{"formula": "BaBiO3", "sg": "Pm-3m", "xc": "r²SCAN", "atomic volume [Å3/atom]": 17, "experiment": "BaBiO3 (C2/m): volume 16.42 Å³/atom (diffraction)"}
{"formula": "Hf2Mn3Si", "sg": "P63/mmc", "xc": "r²SCAN", "heat of formation [eV atom⁻¹]": -0.4}
{"formula": "Cd3AsCl3", "sg": "Pnma", "case": "(001) face", "xc": "r2SCAN+rVV10", "ionisation energy [eV]": 6.2}
{"formula": "Mg2ZnP2", "sg": "P3m1", "xc": "evGW0", "calculated energy gap [eV]": 2.0}
{"formula": "Hf3Nb2B6", "sg": "Cmmm", "case": "(081) face", "xc": "r²SCAN", "γ_surf [J m-2]": 3.0}
{"formula": "BaTaSe3", "sg": "P63/mmc", "xc": "r²SCAN", "D_calc [g/cm^3]": 6.91, "energy relative to competing phases [meV atom⁻¹]": 4, "cohesive energy of the solid [eV atom⁻¹]": 5.04, "electronic DOS g(EF) [per eV per atom]": 0.26}
{"formula": "calcium ferrite-type CaAl2O4", "xc": "Boltzmann equation in r2SCAN", "fractional contribution of intermode tunnelling to κph at T = 300 K from the phonon Boltzmann equation in r2SCAN [%]": 5.41, "max-to-min anisotropy ratio of the phonon thermal conductivity at 300 K from r²SCAN BTE calculations": 2.29, "smallest eigenvalue of the κL tensor at 300 K (r2SCAN-BTE) [W/mK]": 9.71, "average phonon linewidth-to-frequency ratio at 300 K from the Boltzmann transport equation with r2SCAN [%]": 1.01, "r²SCAN-calculated mean κph at 300 K [W/mK]": 14.2}
{"formula": "Sc11Cu4Al9", "sg": "Cmmm", "case": "(120) face", "xc": "r²SCAN", "γ_surf [J m-2]": 1.6}
{"formula": "BaMg5Bi4", "sg": "P-3m1", "xc": "r²SCAN", "magnetization M [μ_B/atom]": 0.0}
{"formula": "La5InTe4", "sg": "I4/m", "xc": "GGA-PBEsol", "atomic volume [Å3/atom]": 33}
{"formula": "LiLa3Ti2O9", "sg": "P21/c", "xc": "r2SCANh", "remark": "without LO-TO splitting", "highest optical phonon frequency at Γ [cm-1]": 740}
{"formula": "CoMn2O4", "sg": "I41/amd", "xc": "r2SCAN+U", "remark": "the magnetic order is undecided", "maximum local magnetic moment [μB]": 3.33, "magnetisation μ0M [T]": 0.00, "energy change from FM to the most stable non-FM ordering [meV per magnetic atom]": -57, "experiment": "CoMn2O4 (spinel): saturation moment per atom 0.014 μB (4 K)"}